AlCu2Ni2Ti3 [No. 25]
functional: PET-OMat-S (machine-learned potential)
volume: 13.7 Å³/atom

W2TiCr2N5 [No. 156], under biaxial strain of +2% in the (0001) plane, other dimensions fixed
functional: r2SCAN
density of states within about 0.2 eV of the Fermi energy: 0.447 states/eV per atom
spin polarisation in the vicinity of the Fermi level: 67.85 %
highest spin moment of any atom: 1.914 Bohr magnetons

InAu [No. 62], uniaxially strained by +1.2% along [100]
functional: MACE-MPA-0 (machine-learned potential)
volume: 22.2 Å³/atom

ordered Ba0.5Ca0.5Ta0.5Nb0.5O3 [No. 216], +3% strain along the [001] axis, no transverse cell relaxation
functional: HSE06
density of states within about 0.2 eV of the Fermi energy: 0.232 states/eV per atom
E_strained − E_unstrained: 12.15 meV/atom
longitudinal stress in uniaxial tension (+) or compression (−): 9.304 GPa

Mn2AlIn [P4/mmm]
functional: PBEsol
polycrystalline longitudinal sound velocity: 5.524 km s⁻¹
speed of sound (shear waves, polycrystal): 3.148 km s⁻¹
Debye temperature (elastic): 426.5 K

Ga2STe2 [No. 44], -0.75% (100) biaxial strain
functional: r2SCAN
volume: 28.8 Å³/atom

RuZrSi [No. 62]
functional: MACE-MPA-0 (machine-learned potential)
volume: 16.5 Å³/atom
observed: RuZrSi (P-62m): volume = 15.78 Å³/atom (diffraction)

Bi2Ba2O7 [No. 12]
functional: PET-MAD-S 1.6 (machine-learned potential)
volume: 21.6 Å³/atom

InAg4La [No. 65]
functional: PET-OMat-S (machine-learned potential)
softest optical mode frequency at q = 0 (negative if unstable): 24.53 cm-1

AlCo5 [No. 189]
functional: LDA
magnetic moment: 1.02 μB/atom

orthorhombic perovskite ZrCaO3
functional: PBEsol
Debye temperature (elastic): 623.3 K

pyrochlore Pt2Lu2O7
functional: r2SCAN
a-axis length: 10.11 Å
crystal density: 10.96 g cm⁻³
average nearest-neighbor distance: 2.065 Å
distance from oxygen to the closest atom in its first coordination shell: 2.018 Å
longest O bond length in the first coordination shell: 2.188 Å

CuH2OCl [No. 51]
functional: DD-PBE0
computed lowest direct bandgap: 3.622 eV

Mo4RhPt [F-43m]
functional: PET-OMat-S (machine-learned potential)
formation energy: 0.16 eV atom⁻¹

FeCrSi2 [No. 225]
functional: OFR2
volume: 10.9 Å³/atom

RhNi3Cu4 [I4/mmm], at 15 GPa
functional: PBEsol
computed band gap: 0.00 eV